Computed values

Formula & Space group & Case & Functional & Remark & Result & experiment \\
\hline
ZrPtGa & P-62c & - & DFT-PBE & - & magnetic moment per atom 0.00 Bohr magnetons per atom & - \\
tetragonal MnCuZn & I4mm, tetragonal & - & DFT-PBE & - & maximum magnetic moment on an individual atom 3.20 μB; net magnetization 0.00 T; absolute value of the spin polarization at E_F 0.0 %; ferromagnetic stabilization energy relative to the lowest competing magnetic order -70 meV per magnetic atom & - \\
TaB & Cmcm & - & DFT-r2SCAN & - & enthalpy of formation -0.89 eV/atom & - \\
trigonal Co₄U₂O₉ & P3c1, trigonal & - & r2SCAN+U & - & volume per atom 12.2 A^3/atom & - \\
monoclinic PtAuF₆ & C2/c, monoclinic & - & DFT-r2SCAN & - & enthalpy of formation -1.30 eV/atom & - \\
rhombohedral Zr₂CO₂ & R3̄m, rhombohedral & - & r2SCAN+rVV10 & - & magnetic moment per atom 0.00 Bohr magnetons per atom & - \\
monoclinic Pb₂Ru₂O₇ & P2/c, monoclinic & - & DFT-r2SCAN & - & enthalpy of formation -1.10 eV/atom & - \\
rhombohedral CuCr₃O₆ & R3, rhombohedral & - & r2SCAN+U & - & volume per atom 9.6 A^3/atom & - \\
triclinic Na₃Fe₂N₄ & P1̄, triclinic & - & DFT-r2SCAN & - & theoretical smallest direct band-gap energy E_g,dir 0.50 eV & - \\
NaPdPt & Cmcm & - & DFT-r2SCAN & - & theoretical E_g 0.00 eV & - \\
triclinic Cs₄Fe₃O₆(O₂)₃ & P1̄, triclinic & - & r2SCAN+U & the magnetic order is undecided & magnetic moment per atom 0.20 Bohr magnetons per atom & - \\
LiRuO3 & R32 & transition: Néel & PBE linear response, Monte Carlo & - & linear-response Néel temperature T_N 544 K & - \\
tetragonal SrIr₂Pt₂Si₄ & P4₂mc, tetragonal & - & DFT-r2SCAN & - & volume per atom 16.5 A^3/atom & - \\
tetragonal LuAsTe & P4/nmm, tetragonal & - & DFT-r2SCAN & - & enthalpy of formation -1.18 eV/atom & - \\
trigonal MgPd₃HgIn & P3m1, trigonal & - & DFT-r2SCAN & - & calculated density 10.80 g cm⁻³; formation energy ΔE_cp relative to the most competing phases 20 meV atom⁻¹; atomisation energy per atom 3.35 eV/atom; D(E_F) 0.36 per eV per atom & - \\
tetragonal RaVN₂F₄ & I4̄m2, tetragonal & - & r2SCAN+U & - & calculated density 5.00 g cm⁻³; formation energy ΔE_cp relative to the most competing phases 111 meV atom⁻¹ & - \\
cubic LiCaSb & F4̄3m, cubic & - & r2SCAN+rVV10 & - & magnetic moment per atom 0.00 Bohr magnetons per atom & - \\
hexagonal SrCuAs & P6₃/mmc, hexagonal & - & DFT-r2SCAN & - & volume per atom 22.3 A^3/atom & - \\
orthorhombic Na₂Ni₂TeO₆ & Pnma, orthorhombic & - & r2SCAN+U & - & enthalpy of formation -1.55 eV/atom & - \\
tetragonal CsAgBrCl₂ & I4/mmm, tetragonal & - & r2SCAN+rVV10 & - & calculated density 4.63 g cm⁻³; formation energy ΔE_cp relative to the most competing phases 8 meV atom⁻¹; atomisation energy per atom 2.91 eV/atom; D(E_F) 0.23 per eV per atom & - \\
tetragonal CsNaSe & P4/nmm, tetragonal & - & DFT-r2SCAN & - & theoretical E_g 2.70 eV & - \\
hexagonal AcBr₃ & P6₃/m, hexagonal & - & DFT-HSE06 & - & theoretical smallest direct band-gap energy E_g,dir 5.20 eV & - \\
tetragonal Ni₉ZnAs₂ & I4/mmm, tetragonal & - & DFT-r2SCAN & the magnetic order is undecided & maximum magnetic moment on an individual atom 0.76 μB; net magnetization 0.00 T; absolute value of the spin polarization at E_F 0.0 %; ferromagnetic stabilization energy relative to the lowest competing magnetic order 0.0 meV per magnetic atom & - \\
triclinic BiB₂O₃F₃ & P1, triclinic & - & DFT-r2SCAN & - & calculated density 5.04 g cm⁻³; formation energy ΔE_cp relative to the most competing phases 25 meV atom⁻¹; atomisation energy per atom 5.42 eV/atom & - \\
monoclinic LaCu₃Fe₄O₁₂ & C2/m, monoclinic & - & DFT-HSE06 & - & enthalpy of formation -1.44 eV/atom & - \\
AlSiP3 & Pnma & - & DFT-r2SCAN & - & magnetic moment per atom 0.00 Bohr magnetons per atom & - \\
Mn3CoPd2As3 & Amm2 & - & DFT-r2SCAN & - & volume per atom 15.2 A^3/atom & - \\
orthorhombic LaGd₂O₃Cl₃ & Pmmn, orthorhombic & - & DFT-PBE & - & magnetic moment per atom 0.00 Bohr magnetons per atom & - \\
matlockite-type BaClF & - & - & DFT-PBE & - & volume per atom 24.0 A^3/atom & volume = 23.25 Å³/atom (diffraction) \\
tetragonal Cs₂PdF₇ & I4/mmm, tetragonal & - & DFT-r2SCAN & - & maximum magnetic moment on an individual atom 0.88 μB; net magnetization 0.06 T & - \\
rhombohedral NaGd₄As₃S₂ & R3̄m, rhombohedral & - & r2SCAN+rVV10 & the magnetic order is undecided & maximum magnetic moment on an individual atom 7.03 μB; net magnetization 0.67 T; absolute value of the spin polarization at E_F 60 %; ferromagnetic stabilization energy relative to the lowest competing magnetic order -3 meV per magnetic atom & - \\
zinc-blende BePo & - & - & DFT-HSE06 & - & enthalpy of formation -0.18 eV/atom & - \\